First-principles data

sphalerite zinc telluride, -1.2% uniaxial strain along [001] by PBEsol → calculated smallest direct gap 1.232 eV; vs observed: unstrained ZnTe (zinc blende, F-43m): band gap = 2.25 eV
tetragonal ordered Hg0.5Mg0.5Se0.75Te0.25 (#115) by r2SCAN → volume 29.2 Å³ per atom
cubic CoRu7 (#225) by HSE06 → formation energy 0.30 eV per atom
rhombohedral TaTe2H (#160) by DSH → calculated smallest direct gap 2.293 eV
trigonal Ge6SiC (#156), +0.75% biaxial strain in the (0001) plane by HISS → calculated band gap 0.00 eV
trigonal ZnLaNi2As2 (#164), on the lattice of MgLaNi2As2 by LDA → density of states within about 0.2 eV of the Fermi level 0.588 states/eV per atom
cubic zinc hexafluorotitanate (ZnTiF6) (#225) by SevenNet-0+D3(BJ) (machine-learned potential) → bulk modulus 84 GPa
PbZn3Te4 (P-43m) by optB88-vdW → bulk modulus 35 GPa
tetragonal KCd2InSe4 (#121), +2% biaxial strain in the (001) plane by PBEsol (remark: doubtful: it relaxed to a cell whose proportions differ from the given one's by over 8%) → energy relative to the unstrained cell 0.827 meV/atom, mean in-plane stress, positive in tension 0.210 GPa
cubic ruthenium monosilicide (RuSi) (#216) by LDA → energy relative to the CsCl type structure 1084 meV/atom
Ti8Hg (I4/mmm) by PET-MAD-S 1.6 (machine-learned potential) → volume 17.5 Å³ per atom
tetragonal ordered AlAs0.25Sb0.75 (#115) by PBEsol → elastic constant C13 43.46 GPa, elastic constant C33 84.52 GPa, elastic constant C44 38.80 GPa, Poisson's ratio (Hill average) 0.274, Vickers hardness (empirical estimate) 4.628 GPa, longitudinal speed of sound in a polycrystal 4.890 km/s
cubic Ba2BiO6 (#225) by r2SCAN → density 6.539 g/cm³, mean distance to the nearest neighbour 2.264 Å, lattice constant a 8.381 Å, mean distance from the Bi site to its 6 nearest neighbours 2.064 Å
rhombohedral CdZn6S7 (#160), +1.8% shear strain between [11-20] and [0001] by PBEsol → lowest optical phonon at the zone centre (negative if imaginary) 31.38 cm⁻¹
KN3 (R-3m) by PBEsol (remark: without LO-TO splitting) → highest zone-center phonon 2171 cm⁻¹; vs observed: KN3 (I4/mcm): highest zone-centre phonon = 2002 cm⁻¹ (infrared)
monoclinic Ba2CaSnTe4 (#10) by PBEsol → formation energy -1.34 eV per atom
cubic Y2Rh6BC (#225) by r2SCAN → formation energy -0.72 eV per atom
Li3Tl (Fm-3m), at 1.5 GPa by r2SCAN → volume 17.3 Å³ per atom; vs observed: Li3Tl (Fm-3m) at ambient pressure: volume = 18.55 Å³/atom (diffraction)
orthorhombic Sn4CGe3 (#38) by MS1 (remark: doubtful: it includes the strain energy of another functional's geometry) → formation energy 0.54 eV per atom
HfZnIn2 (P4/mmm) by HSE06 (remark: without LO-TO splitting) → highest zone-center phonon 178 cm⁻¹
Na2LaYTe4 (P2/m) by r2SCAN → highest zone-centre vibration of the computed cell 177.4 cm⁻¹
tetragonal Nb4Co3Ir (#139), -1.5% uniaxial strain along [110] by PBEsol → lowest optical phonon at the zone centre (negative if imaginary) 55.89 cm⁻¹
orthorhombic AgHSe (#39), +3% biaxial strain in the (100) plane by LDA (remark: without LO-TO splitting) → highest zone-center phonon 2026 cm⁻¹
NbCu (P4/mmm) by PET-OMat-S (machine-learned potential) → lowest optical phonon at the zone centre (negative if imaginary) 159.4 cm⁻¹